Calculated properties

Task: estimate the DFT-r2SCAN result for hexagonal Sc$_2$GaB$_2$ (P$\bar{6}$m2).
Answer: cell volume per atom 14.0 Å^3/atom

Task: estimate the derived from DFT (r2SCAN) result for orthorhombic CuSi$_2$N$_3$ (Cmc2$_1$).
Answer: starting DFT (r2SCAN) gap for G0W0 2.12 eV

Task: estimate the DFT-r2SCAN result for a tetragonal LiBe$_4$P$_3$(107) slab (I4mm).
Answer: E$_{surf}$ 0.58 J m⁻²

Q: What does r2SCAN0 give for orthorhombic KNdF$_4$ (Pnma) (remark: 4f levels left out)?
A: The calculated energy gap is 10.77 eV.

In experiments on SrTe (Fm-3m), the smallest direct gap is 3.6 eV (optical spectroscopy).
Q: What does DFT-HSE06 give for cubic SrTe (strontium telluride) (I$\bar{4}$3m)?
A: The calculated energy gap is 1.54 eV.

Task: estimate the DFT-r2SCAN result for triclinic Zn$_4$CO (P1).
Answer: formation energy from the elements -0.46 eV/atom

Q: What does DFT-r2SCAN give for monoclinic CrVSiO$_5$ (C2/c)?
A: The calculated density is 4.00 g/cm³, the energy relative to competing phases is 6 meV/atom and the crystal binding energy relative to isolated atoms is 6.10 eV/atom.

Q: What does r2SCAN+U give for rhombohedral Fe$_8$V$_7$O$_{24}$ (R3)?
A: The calculated density is 4.91 g/cm³ and the energy relative to competing phases is 42 meV/atom.

Q: What does DFT-PBEsol give for Li2SrNiCuN2 (I-4m2)?
A: The shear modulus G is 49 GPa and the Young's modulus is 125 GPa.

Task: estimate the DFT-r2SCAN result for a rhombohedral KLaVWO$_6$(10$\bar{1}$1) slab (R$\bar{3}$).
Answer: E$_{surf}$ 1.22 J m⁻²

Task: estimate the r2SCAN+U result for triclinic LiNi$_3$(PO$_4$)$_2$ (P$\bar{1}$).
Answer: max. atomic moment 1.71 Bohr magnetons, saturation magnetic polarisation J$_s$ 0.00 T and E(lowest non-FM order) − E(FM) -3.3 meV per magnetic atom

Experiment gives Br (Cmce) a volume of 32.25 Å³/atom (80 K, diffraction).
Task: estimate the r2SCAN+rVV10 result for orthorhombic Br (bromine) (Cmcm) (ISPIN = 1).
Answer: cell volume per atom 31.0 Å^3/atom

Task: estimate the DFT-r2SCAN result for rhombohedral KBa$_3$Ir$_2$NbO$_{12}$ (R3m).
Answer: calculated density 7.16 g/cm³, energy relative to competing phases 3 meV/atom and crystal binding energy relative to isolated atoms 5.39 eV/atom

Q: What does DFT-r2SCAN give for LiTmTa5 (P4mm)?
A: The calculated density is 12.82 g/cm³, the energy relative to competing phases is 46 meV/atom and the N(E$_F$) is 1.15 per eV per atom.

Q: What does r2SCAN+rVV10 give for cubic RbBaBi$_6$ (Fm$\bar{3}$m)?
A: The calculated energy gap is 0.00 eV.

Q: What does DFT-HSE06 give for trigonal KAu$_3$Te$_2$ (P$\bar{3}$m1)?
A: The calculated smallest valence-to-conduction band separation at the same k-point is 1.97 eV and the calculated E$_g$^SOC is 0.93 eV.

Q: What does r2SCAN+rVV10 give for orthorhombic Cr$_2$InAs$_3$ (Pmm2)?
A: The cell volume per atom is 20.1 Å^3/atom.

Q: What does DFT-r2SCAN give for Sr2LaScO5 (C2)?
A: The cell volume per atom is 15.4 Å^3/atom.

Q: What does DFT-r2SCAN give for hexagonal MnFeAl (P6$_3$/mmc)?
A: The bulk elastic modulus is 136 GPa.

Task: estimate the HSEsol result for LiAlSnSe4 (I-4).
Answer: calculated smallest valence-to-conduction band separation at the same k-point 2.58 eV

Task: estimate the r2SCAN+rVV10 result for triclinic BeGeW$_2$Te$_6$ (P$\bar{1}$).
Answer: formation energy from the elements -0.14 eV/atom

Q: What does r2SCAN+rVV10 give for triclinic LaGeP$_2$ (P1)?
A: The calculated density is 5.00 g/cm³, the energy relative to competing phases is 46 meV/atom, the crystal binding energy relative to isolated atoms is 4.76 eV/atom and the N(E$_F$) is 0.01 per eV per atom.

Task: estimate the r2SCAN+rVV10 result for Sr3SnSe4 (Pm-3m).
Answer: calculated density 4.90 g/cm³, energy relative to competing phases 16 meV/atom and crystal binding energy relative to isolated atoms 4.41 eV/atom

Q: What does DFT-PBEsol give for the (102) surface of Zr8CoPd6Au2Pb8 (P-42m)?
A: The E$_{surf}$ is 1.39 J m⁻².